DFT results

Q: What does r2SCAN give for MnPaH5 (Immm, orthorhombic)?
A: The local magnetic moment on Pa is 0.46 Bohr magnetons and the local magnetic moment on Mn is -0.50 Bohr magnetons.

Q: What does r²SCAN+rVV10 give for InAgGeTe4 (I-4, tetragonal)?
A: The average Bader volume per Ag atom is 25.1 Å3, the average Bader volume per In atom is 24.4 Å3, the average Bader volume per Ge atom is 20.7 Å3 and the average Bader volume per Te atom is 38.6 Å3.

Q: What does HSE06 give for Ag3CsSe2 (C2/m, monoclinic)?
A: The theoretical minimum direct band gap is 0.97 eV and the bandgap calculated with spin–orbit coupling (SOC) is 0.95 eV.

Q: What does r²SCAN+rVV10 shifted to the HSE06 gap give for AgICl2 (C2/m)?
A: The theoretical offset of the absorption onset above the band gap is 0.47 eV, the direct-transition absorption onset at α = 10 × 10⁴ cm⁻¹ is 2.94 eV, the α at 589 nm (direct transitions only) is 0.85 per μm and the ideal PCE at 0.5 μm absorber thickness (direct transitions only) is 19.4 %.

Task: estimate the HSE06 result for In6Se7 (P21/m, monoclinic).
Answer: theoretical minimum direct band gap 0.31 eV, bandgap calculated with spin–orbit coupling (SOC) 0.30 eV and theoretical spin-orbit-corrected direct band-gap energy 0.30 eV
Experiment gives it a smallest direct gap of 0.81 eV (20 K, microthermoreflectance) and a band gap of 0.34 eV (monoclinic, In6Te7 type, indirect).

Task: estimate the r2SCAN result for Li3DyBi2S6 (C2/m).
Answer: hole mass 10° off the a-axis 0.23 m₀, hole effective mass at 10° from the normal to the ab plane 0.91 m₀ and mh* along b 1.2 m₀

Q: What does r2SCAN give for Pd2ZrGa (P63/mmc)?
A: The dNN(Pd–Ga) is 2.59 Å and the dNN(Pd–Zr) is 2.85 Å.

Task: estimate the r²SCAN+U result for CrCaO3 (Pnma, orthorhombic).
Answer: electric field gradient Vzz at Ca 2.07 ×10²¹ V/m², quadrupole asymmetry parameter for calcium 0.78, absolute value of eQV_zz/h at the calcium nucleus 2.04 MHz, highest ν_NQR(Ca) 0.409 MHz, electric field gradient Vzz at Cr -6.34 ×10²¹ V/m² and quadrupole asymmetry parameter for chromium 0.45

Task: estimate the r2SCAN result for ReCeCsN4 (P21/m, monoclinic).
Answer: a-axis hole effective mass 3.0 m₀, mh* along b 4.6 m₀ and hole effective mass perpendicular to the ab plane 9.9 m₀

Task: estimate the r2SCAN result for PbCuAsS3 (Pmn21).
Answer: stiffness coefficient c11 72.4 GPa, stiffness coefficient c12 21.8 GPa, stiffness coefficient c13 28.2 GPa, stiffness coefficient c22 47.3 GPa, stiffness coefficient c23 19.4 GPa and stiffness coefficient c33 34.7 GPa

Q: What does r2SCAN give for ZnScY2 (P4mm, tetragonal)?
A: The formation energy from the elements is -0.2 eV/atom.

Task: estimate the r2SCAN result for pyrochlore Sn2Tb2O7.
Answer: oxygen 2p occupation number per atom 5.0 and centre of gravity of the occupied O 2p states with respect to the top of the valence band -2.05 eV